First-principles data

[r²SCAN] ordered In₀.₅Al₀.₅Sb (#156), (0001) biaxial strain, ε = -2.25%: volume = 31.2 Å³ per atom
[vdW-DF3-opt1] Li1 Mg1 N1 (#131): computed min. direct gap = 1.156 eV; vs lab value: Li1 Mg1 N1 (alloy, Fm-3m): band gap 3.2 eV (photoacoustic spectroscopy)
[r²SCAN] ordered Mg₀.₂Hg₀.₈S₀.₂Te₀.₈ (#44), [001] axis strained uniaxially by -2%: longest Hg–neighbour distance in the first coordination sphere = 2.842 Å, mean lateral strain ε_lat = 0.784 %
[v2-sregTM] Cd5 Pt1 (#189), in the unit cell of PtAg₅: near-Fermi-level density of states (DOS, window half-width ≈ 0.2 eV) = 0.262 states/eV per atom
[SevenNet-l3i5 (machine-learned potential)] Ni5 Sn1 (#65) (remark: without LO-TO splitting): highest-frequency Γ mode without LO–TO splitting = 255 1/cm
[GGA-PBEsol] As1 Bi1 Li6 (#187) (remark: without LO-TO splitting): highest-frequency Γ mode without LO–TO splitting = 458 1/cm
[GGA-PBEsol] ordered Mg₀.₅Zn₀.₅S₀.₅Se₀.₅ (#160), (101̄0) biaxial strain, ε = +3%: volume = 23.2 Å³ per atom
[MACE-MPA-0 (machine-learned potential)] zinc-blende aluminium nitride, +1.12% [110]/[001] shear strain: strain energy Es = 0.689 meV/atom, shearing stress (τ) = 1.844 GPa